How well do first-principles methods describe monoclinic Li2MnO3?

### Volume
| source | value | notes |
|---|---|---|
| expt. | 8.32 Å³/atom | diffraction |
| expt. | 8.24 Å³/atom | diffraction |
| expt. | 8.24 Å³/atom | diffraction |
| DFT-LDA | 7.783 Å³/atom | calculated |
| PBE+U | 8.58 Å³/atom | calculated |
| PET-OMat-S (machine-learned potential) | 8.595 Å³/atom | calculated |
| MACE-MPA-0+D3(BJ) (machine-learned potential) | 8.448 Å³/atom | calculated |
| GGA-PBE | 8.44 Å³/atom | calculated |
| r2SCAN meta-GGA | 8.18 Å³/atom | calculated |
| r²SCAN+rVV10 | 8.09 Å³/atom | calculated |
| r²SCAN+U | 8.22 Å³/atom | calculated |
| CHGNet 0.3.0 (machine-learned potential) | 8.663 Å³/atom | calculated |
| HSE06 hybrid DFT | 8.16 Å³/atom | calculated |
| MACE-MPA-0 (machine-learned potential) | 8.703 Å³/atom | calculated |
| r²SCAN+U+rVV10 | 8.14 Å³/atom | calculated |

### Néel temperature
| source | value | notes |
|---|---|---|
| expt. | 36.5 K | roughly, by magnetisation, on a single crystal |
| r²SCAN+U | 23 K | calculated |

### Density
| source | value | notes |
|---|---|---|
| expt. | 3.9 g/cm³ | monoclinic |
| GGA-PBE | 3.83 g/cm³ | calculated |
| r²SCAN+U+rVV10 | 3.97 g/cm³ | calculated |
| r2SCAN meta-GGA | 3.95 g/cm³ | calculated |
| r²SCAN+U | 3.93 g/cm³ | calculated |
| PBE+U | 3.77 g/cm³ | calculated |
| DFT-LDA | 4.154 g/cm³ | calculated |
| HSE06 hybrid DFT | 3.96 g/cm³ | calculated |
| r²SCAN+rVV10 | 4 g/cm³ | calculated |

### Static dielectric constant
| source | value | notes |
|---|---|---|
| expt. | 11.9 | ceramic, microwave frequency, sintered with BaCu(B2O5) aid |
| expt. | 12.5 | powder, microwave dielectric measurement |
| r²SCAN+U and HSE06 | 16 | calculated |

### Curie-Weiss temperature
| source | value | notes |
|---|---|---|
| expt. | -44 K | from the magnetic susceptibility, on a polycrystal |
| r²SCAN+U | 34 K | calculated |

### Formation energy
| source | value | notes |
|---|---|---|
| expt. | -1230 kJ/mol, or -2.13 eV/atom | formation enthalpy, powder, quoted experimental value |
| r²SCAN+rVV10 | -2.3 eV/atom | calculated |
| GGA-PBE | -1.996 eV/atom | calculated |
| HSE06 hybrid DFT | -2.02 eV/atom | calculated |
| r²SCAN+U | -2.198 eV/atom | calculated |
| r2SCAN meta-GGA | -2.255 eV/atom | calculated |
| PBE+U | -2.196 eV/atom | calculated |
| r²SCAN+U+rVV10 | -2.2 eV/atom | calculated |

### Band gap
| source | value | notes |
|---|---|---|
| expt. | 2.03 eV | optical gap, roughly, at an unstated temperature, from the optical absorption edge |
| mBJ | 3.65 eV | calculated |
| GGA-PBE | 1.97 eV | calculated |
| vdW-DF | 1.91 eV | calculated |
| HSE03 | 3.92 eV | calculated |
| r2SCAN meta-GGA | 2.76 eV | calculated |
| r²SCAN+U+rVV10 | 2.97 eV | calculated |
| r²SCAN+U | 2.94 eV | calculated |
| WC | 1.85 eV | calculated |
| DFT-LDA | 1.49 eV | calculated |
| r²SCANh | 3.83 eV | calculated |
| AM05 | 1.69 eV | calculated |
| GGA-PBEsol | 1.83 eV | calculated |
| LDA+U | 2.74 eV | calculated |
| HSE06 hybrid DFT | 4.13 eV | calculated |

### Highest zone-center phonon (calculated without LO-TO splitting)
| source | value | notes |
|---|---|---|
| expt. | 615 cm⁻¹ | monoclinic layered, powder, Raman spectroscopy |
| expt. | 603 cm⁻¹ | monoclinic layered, powder, 300 K, micro-Raman |
| r²SCAN+U | 647 cm⁻¹ | calculated |